Calculated properties

Q: What does DFT-r2SCAN give for orthorhombic Pt31WS32 (Imm2, orthorhombic)?
A: The V/N is 19 Å3/atom.

Task: estimate the DFT-r2SCAN result for CaIr2O6 (P-31m).
Answer: V/N 13 Å3/atom

Task: estimate the DFT-r2SCAN result for monoclinic Dy3Lu2Te7 (C2/m, monoclinic).
Answer: V/N 31 Å3/atom

Q: What does DFT-r2SCAN give for orthorhombic MnCo5Al6 (Cmmm, orthorhombic)?
A: The V/N is 12 Å3/atom.

Q: What does DFT-HSE06 give for orthorhombic Ti3SnO8 (Immm, orthorhombic)?
A: The V/N is 11 Å3/atom.

Task: estimate the DFT-r2SCAN result for orthorhombic Cu2NiO3 (Pmmn, orthorhombic).
Answer: V/N 10 Å3/atom

Task: estimate the DFT-r2SCAN result for tetragonal SrThV2O8 (I-4m2, tetragonal).
Answer: V/N 15 Å3/atom

Task: estimate the DFT-HSE06 result for orthorhombic K2Mg3SiP4 (Ibam, orthorhombic).
Answer: V/N 25 Å3/atom

Task: estimate the r2SCAN+rVV10 result for rhombohedral CaPbSe2 (R-3m, rhombohedral).
Answer: V/N 28 Å3/atom

Task: estimate the r2SCAN+rVV10 result for MgZn2Se3 (Cc).
Answer: V/N 24 Å3/atom

Q: What does DFT (LDA) give for B2 ZrZn?
A: The V/N is 17 Å3/atom.
Measurements on it find a volume of 18.56 Å³/atom (diffraction).

Q: What does r2SCAN+rVV10 give for monoclinic Bi8Ge7RuTe20 (Cm, monoclinic)?
A: The V/N is 31 Å3/atom.

Q: What does DFT-r2SCAN give for orthorhombic ThAuAl2 (Cmcm, orthorhombic)?
A: The V/N is 21 Å3/atom.

Q: What does DFT-r2SCAN give for rhombohedral TlHg4Se5 (R3m, rhombohedral)?
A: The V/N is 31 Å3/atom.

Task: estimate the DFT-r2SCAN result for orthorhombic MgCoNi (Imma, orthorhombic).
Answer: V/N 13 Å3/atom

Q: What does r2SCAN+rVV10 give for monoclinic Mg4ZnO5 (C2/m, monoclinic)?
A: The V/N is 9 Å3/atom.